[PET-OMat-S (machine-learned potential)] V₃W₂Al in #123: volume per atom = 14.7 A^3/atom
[vdW-DF3-opt2] KHgF3 in Pm-3m: volume per atom = 18.7 A^3/atom [experiment: KHgF3 (Cmmm): volume = 17.15 Å³/atom (diffraction)]
[MACE-MPA-0+D3(BJ) (machine-learned potential)] CsLi₂AsO₄ in #121: volume per atom = 14.8 A^3/atom
[r2SCAN+D3(BJ)-ATM] Sc₂CuIn₃ in #156: volume per atom = 21.1 A^3/atom
[PET-OMat-S (machine-learned potential)] Pd₂₀AgAu₃ in #139, +1.6% uniaxial strain along [110]: volume per atom = 15.8 A^3/atom
[r²SCAN] ordered Mg₀.₅Zn₀.₅S in #9: volume per atom = 21.0 A^3/atom
[r²SCAN] CaSnS₂ in #227: volume per atom = 24.3 A^3/atom
[r2SCAN+D3(BJ)] FeTeCl₇ in #1, at 8 GPa: volume per atom = 21.5 A^3/atom [experiment: FeTeCl7 (P1) at ambient pressure: volume = 29.35 Å³/atom (diffraction)]
[PET-OMat-S (machine-learned potential)] ordered Zn₀.₇₅Hg₀.₂₅S₀.₇₅Se₀.₂₅ in #38: volume per atom = 22.6 A^3/atom
[PBEsol] ordered In₂.₅Ga₀.₅NAs₂ in #8: volume per atom = 22.5 A^3/atom
[PBEsol] TiAu₂ in #139, -0.75% biaxial strain in the (110) plane: volume per atom = 16.4 A^3/atom [experiment: unstrained TiAu2 (I4/mmm): volume = 16.74 Å³/atom (diffraction)]
[PET-MAD-S 1.6 (machine-learned potential)] SnSe (tin monoselenide) in #221: volume per atom = 24.6 A^3/atom [experiment: SnSe (Fm-3m): volume = 27.27 Å³/atom (diffraction)]
[r²SCAN] Nb₇Co₆ mu phase, +0.5% uniaxial strain along [11-20]: volume per atom = 14.1 A^3/atom
[PET-OMat-S (machine-learned potential)] Zr₄TaC₅ in #87: volume per atom = 12.6 A^3/atom
[PBEsol] Cd₅Be₃S₇Te in #8, -2% uniaxial strain along [010]: volume per atom = 21.0 A^3/atom
[MACE-MPA-0 (machine-learned potential)] Y₃O₄Br in #123: volume per atom = 17.6 A^3/atom